Computed values

## reaction cymene* + O* → cyclo[C(CH(CH3)2)CHCHC(CH2)CHCH]* + OH* on Ru(0001), cymene: p-cymene
RPBE//rev-vdW-DF2 results
remark: not checked against measurements
ΔE$_{rxn}$ (species adsorbed separately): 0.16 eV

## the gas-phase reaction RhBr3 + SiH4 → RhHBr2 + SiH3Br
ωB97M-V//PBE0-D3(BJ) results
remark: not checked against measurements; a ground state's spin is unsure
ΔH$_{rxn}$ at 298 K: -65.2 kJ/mol
Δ$_{r}$G (298 K, 1 bar): -73 kJ/mol
Δ$_{r}$G (500 K, 1 bar): -80 kJ/mol
Δ$_{r}$G (700 K, 1 bar): -87 kJ/mol

## lanthanum- and gallium-doped Pca2_1 Hf$_{0.5}$Zr$_{0.5}$O$_{2}$ with the two dopants on 6.25% and 6.25% of the cation sites respectively and 3.12% of the O sites vacant for charge compensation, fully relaxed, single Hf$_{14}$Zr$_{14}$La$_{2}$Ga$_{2}$O$_{62}$ SQS
r2SCAN+rVV10 results
density ρ: 7.940 g/cm3
effective phonon frequency of the polar modes: 297 1/cm

## reaction of the OH⁻ anion with Si(NH$_{2}$)$_{3}$–N(CH$_{3}$)SiH$_{3}$ (model compound for SiCN) that cleaves the Si–N linkage in water, associative attack at 1 molar etchant, with 3 more water molecules included explicitly
PBE0-D3(BJ)/SMD//B3LYP-D4 results
remark: this method missed its lab check; ωB97M-V's Si-N barriers are far below those from measured etch rates
Gibbs energy of activation at 25 °C taken as the largest increase from the reactants or any preceding minimum: 67.7 kJ/mol
decadic logarithm of the Eyring–Polanyi rate per bond in s⁻¹ at 25 °C with etchant at 1 mol dm⁻³: 0.9

## an isolated pair of neutral Ag atoms, lowest electronic state found, spin-unrestricted
scalar-relativistic Hartree-Fock results
remark: unlike r2SCAN's
net number of unpaired spins at a separation of 1.1 Å: 4
net number of unpaired spins at a separation of 1.3 Å: 2

## amorphous SiO2 with 4.1 OH per nm², tetraisopropoxohafnium adsorbed on a full inhibitor layer of (dimethylamino)trimethylsilane (bound by SiMe3(NMe2) + H* → SiC3H9* + C2H7N; 2.8 per nm²), 1.45 nm² cell
optB88-vdW//r2SCAN+rVV10 results
remark: not checked against measurements; one patch of a glass that a learned potential made; the slab has a lower form
E$_{ads}$ of the molecule (negative = bound): -1.18 eV

## surface step MoH$_{2}$* + H* → MoH* + H$_{2}$* on the (321) face of molybdenum
harmonic transition-state theory on r2SCAN+rVV10//rev-vdW-DF2 results
remark: the same calculation in rev-vdW-DF2 missed its lab check on barriers; only an estimate, as no saddle converged
log₁₀(k$_{1}$/s⁻¹), forward step, per site with θ = 1 for each adsorbed reactant, T = 200 °C: 1.0
log₁₀(k$_{1}$/s⁻¹), forward step, per site with θ = 1 for each adsorbed reactant, T = 300 °C: 3.4
log₁₀(k$_{1}$/s⁻¹), forward step, per site with θ = 1 for each adsorbed reactant, T = 400 °C: 5.0
log10(k$_{rev}$/s⁻¹) at 300 °C, per site at unit coverages: 12.4

## gas-phase dissociation Ru(OAc)⁺ → Ru + OAc⁺ (rearranged)
ωB97M-V//ωB97X-D3(BJ) results
remark: not checked against measurements; an atom's spin-orbit lowering may be too small
0 K dissociation energy: 4.14 eV

## Cu single atom on pristine 1T-phase TiS$_{2}$ monolayer, free-standing, at the site where it adsorbs
r2SCAN+rVV10 results
net atomic charge of Cu from Bader analysis: 0.54 e
site-projected moment of Cu (Hirshfeld scheme): 0.00 μB
total spin magnetic moment: 0 μB
nearest-neighbor Cu–S distance: 2.16 Å
nearest-neighbor Cu–Ti distance: 2.84 Å

## one Sb atom on defect-free freestanding single-layer 1H-MoS$_{2}$
RPBE on r2SCAN+rVV10 geometries results
remark: the same calculation in r2SCAN+rVV10 missed its lab check
E$_{bind}$ at the most favourable binding site, free-atom reference, positive when bound: -0.20 eV
ΔE$_{TS}$ for atom permeation, referenced to the gas-phase atom: 6.65 eV

## Re at the coincidence interface of Mo(110) with β-Si3N4(0001), substituting on the most compressed Mo site, one solute atom per 1.05 nm², matched at 15:2 surface cells, rotated by 19.5°, Si3N4 strained by 3.6% and 1.5%
r2SCAN results
remark: not checked against measurements; an idealized interface, with no sites tried inside the Si3N4
solute segregation energy, referenced to a substitutional site in bulk Mo (negative values favour segregation): 0.49 eV

## gas-phase dissociative ionization e⁻ + AlCl2(OiPr) → AlCl2⁺ + OiPr + 2 e⁻
ωB97M-V//ωB97X-D3(BJ) results
remark: not checked against measurements
0 K thermochemical threshold energy: 12.67 eV

## bromine replacing one silicon atom in the topmost atomic plane of the cobalt/silicon-terminated (100) surface of CoSi, Br does not stay on-site when relaxed
BEEF-vdW on rescaled rev-vdW-DF2 geometries results
remark: the same calculation in rev-vdW-DF2 missed its lab check on pure metals
energy of the impurity at this site relative to the same kind of site 4.4 Å deep (negative means more stable here): -5.30 eV

## amorphous mixed oxide of indium, gallium and zinc in the atomic proportions 5:1:6, O atom (bonded to 2 In and 1 Zn at 1.86 to 2.08 Å), no defects, quench #1
r2SCAN with semicore states results
remark: such values missed their lab check; a learned potential made the glass
¹⁷O quadrupolar coupling constant C_Q: 3.21 MHz

## wurtzite zinc oxide (#186), Pt-for-Zn substitution (Pt$_\text{Zn}$)
r2SCAN with HSE06 band edges results
ZPL of the conduction-band-to-defect transition (initial charge state +2): 1.67 eV
relaxation energy for electron capture in charge state +2: 0.83 eV
mean energy of the phonons coupled to electron capture by a center of charge +2: 52 meV
lower bound on the Huang–Rhys factor S for electron capture in charge state +2: 16.1
classical barrier for electron capture by multiphonon emission at a center of charge +2: 0.21 eV
emission linewidth at 300 K for electron capture by the +2 charge state: 0.56 eV

## a-HfO$_{2}$ slab with 6.7 surface OH per nm², reaction [C4H9O3P]H* + Hf(OtBu)4 → [C4H9O3P]Hf(OtBu)3* + tBuOH (Hf(OtBu)4 = tetrakis(tert-butoxo)hafnium) at a full inhibitor layer of butylphosphonic acid (bound by BuPO3H2 + OH* → PC4H10O3* + H2O; 3.3 per nm²), less one molecule per cell,, supercell area of 1.19 nm²
ωB97M-V//r2SCAN+rVV10 results
remark: not checked against measurements; one patch of a glass that a learned potential made
TS energy relative to separated reactants: -0.71 eV

## gaseous CH3C(CH3)O, 10 Pa in 100 Pa N$_{2}$
unimolecular rate theory on r2SCAN-D4//PBE0-D3(BJ) results
remark: the same calculation in ωB97M-V missed its lab check on main-group rates; faster routes may be missing
lg(k$_{upper}$ / s⁻¹) at 100 °C, one-step unimolecular decomposition, sum over channels: -26.8
lg(k$_{upper}$ / s⁻¹) at 200 °C, one-step unimolecular decomposition, sum over channels: -17.2
lg(k$_{upper}$ / s⁻¹) at 300 °C, one-step unimolecular decomposition, sum over channels: -11.0
lg(k$_{upper}$ / s⁻¹) at 400 °C, one-step unimolecular decomposition, sum over channels: -6.8
lower bound on decomposition temperature T$_{dec}$, defined by a total one-step unimolecular rate of 0.01 s⁻¹: 580 °C

## diffusion of the Ni self-interstitial along the Σ7 (321)[-111] symmetric tilt grain boundary in CsCl-type NiAl
RPBE results
remark: not checked against measurements
activation energy for migration along [$\bar{1}$11]: 0.50 eV

## cuprite copper(I) oxide, H–Cl complex (H$_\text{i}$–Cl$_\text{O}$), most favourable atomic arrangement for each defect charge
DD-r2SCAN results
remark: the supercell may bias an open shell's anisotropy; not checked against measurements
algebraically smallest eigenvalue of P$_{ij}$, the elastic dipole tensor, in the +1 charge state with E$_{F}$ at the valence-band edge (positive if the crystal expands): 4.0 eV
median eigenvalue of P$_{ij}$ for q = +1 and E$_{F}$ = E$_{v}$ (positive = lattice expansion): 5.2 eV
largest principal elastic dipole component, q = +1, Fermi level referenced to and set at the VBM (positive sign for lattice dilation): 9.6 eV

## conversion of HfCl$_{4}$* and H* to HfCl$_{3}$* and HCl* on the Si-terminated (210) facet of HfSi (unit cell with b < c < a)
rev-vdW-DF2 results
remark: this method missed its lab check; a reactant or product has no intact minimum
E$_{act}$ vs. separately adsorbed reactants: 2.08 eV

## β-Si3N4 (P63/m), Sn on Si's site, net spin 0 μB at charge 0 and 1 μB at charge -1
HISS results
remark: one charge is never the lowest (negative U); such barriers missed their lab check, and real ones can be far lower
classical electron capture barrier at charge 0 from the configuration coordinate diagram: 0.10 eV
ΔE$_{b}$ for e⁻ capture (Marcus), initial charge state 0: 0.10 eV

## Br-covered Cu(100) at a coverage of 3.9 Br atoms/nm², starting from the clean surface, reaction HBr(g) → Br(surface) + 1/2 H2(g), cell area 1.01 nm²
r2SCAN+rVV10 results
remark: this method missed its lab check
coverage-averaged reaction energy, 0 → this coverage: -1.88 eV

## interstitial carbon impurity at a Σ5 [001](210) symmetric tilt boundary in RuAl (CsCl structure), solute concentration per unit boundary area: 0.84 nm⁻²
r2SCAN + Landauer transport results
remark: this method missed its lab check on pure metals' clean boundaries; may not be converged
increase in resistance-area product over the clean boundary: 0.17 fΩ m²
resistance–area product (RA): 1.98 fΩ m²
average reflection probability R: 72.5 %
areal Landauer conductance: 0.3669 ×10¹⁵ S/m²

## PtSbSe (P213)
r2SCAN results
lattice constant a: 6.391 Å
experiment: a = 6.33 Å